Simulation summary

DFT-PBEsol run on WP in P-6m2 finished: electronic density of states near the Fermi level (within about 0.2 eV) = 0.383 states/eV per atom, average v_F = 6.821 10⁵ m/s
revPBE run on PtPdNi2Si2 in P3m1 finished: electronic density of states near the Fermi level (within about 0.2 eV) = 0.400 states/eV per atom
WC run on Ni5Zn2Al3 in P4/mmm, under biaxial strain of +1% in the (100) plane finished: electronic density of states near the Fermi level (within about 0.2 eV) = 0.502 states/eV per atom
DFT-PBE run on CrNbO4 in Cmmm finished: electronic density of states near the Fermi level (within about 0.2 eV) = 0.158 states/eV per atom, spin polarization near the Fermi level = 92.75 %, shear modulus (VRH average) = 100.1 GPa, Hill Young's modulus E_H = 258.9 GPa, max. atomic spin moment m_s = 2.326 μ_B, Hill-averaged Poisson ratio = 0.293 [experiment: CrNbO4 (alloy, P42/mnm): shear modulus 100 GPa, Young's modulus 253 GPa]
DFT-PBEsol run on Mo4RuCo in R-3m, under 6 GPa pressure finished: electronic density of states near the Fermi level (within about 0.2 eV) = 1.269 states/eV per atom
DFT-PBE run on TiNbN2 in P4/mmm, [110], [001] shear strain component = +4.5% finished: electronic density of states near the Fermi level (within about 0.2 eV) = 0.464 states/eV per atom, average v_F = 7.573 10⁵ m/s
DFT-PBEsol run on La2Pd2Cd in P4/mbm (remark: doubtful) finished: electronic density of states near the Fermi level (within about 0.2 eV) = 0.703 states/eV per atom
DFT-PBE run on SrAg4SbBi in R3m finished: electronic density of states near the Fermi level (within about 0.2 eV) = 0.189 states/eV per atom
DFT-PBE run on MnP-type MoAs finished: electronic density of states near the Fermi level (within about 0.2 eV) = 0.622 states/eV per atom
rSCAN run on Ti3Se4Te2 in P-3m1 finished: electronic density of states near the Fermi level (within about 0.2 eV) = 0.332 states/eV per atom
PBE+D3 run on Au4In3Sn in Pmm2 finished: electronic density of states near the Fermi level (within about 0.2 eV) = 0.315 states/eV per atom
DFT-PBEsol run on ordered PtCd0.5Zn0.5 in P4/mmm finished: electronic density of states near the Fermi level (within about 0.2 eV) = 0.239 states/eV per atom, average v_F = 10.24 10⁵ m/s